Simulation summary

1. Ba2 Br1 Cu1 O2 (Pmmn, no. 59): r²SCAN+rVV10 net magnetic moment μ 0.0 μB per atom
2. Lu1 Na1 Te2 (P-3m1, no. 164): DFT-r2SCAN average volume per atom 31 Å3/atom
3. Cu1 Te2 Zn1 (I-42d, no. 122): DFT-PBE formation energy from the elements -0.2 eV/atom
4. Zr3AlC2 MAX phase: DFT-r2SCAN crystallographic density Dx 5.61 g/cm3, decomposition energy ΔEd (compound minus competing phases) 18 meV/atom, cohesive energy Ec 6.84 eV/atom, DOS at EF 0.26 per eV per atom [observed: density = 5.77 g/cm³ (theoretical density from lattice parameters)]
5. As1 Ni1 Pd1 (P-62m, no. 189): DFT-r2SCAN formation energy from the elements -0.3 eV/atom
6. 10^17.25 cm⁻³ Li-doped ZnTe from growth at 600 °C and anion share 1: r²SCAN (remark: an upper limit) log10 of the compensating charge density in e/cm³ 12
7. Ag2 Ba3 Pd2 (Immm, no. 71): DFT-r2SCAN calculated Eg 0.0 eV
8. Ag1 Br2 Cs1 (Cmcm, no. 63): r²SCAN+rVV10 average volume per atom 33 Å3/atom [observed: volume = 33.86 Å³/atom (diffraction)]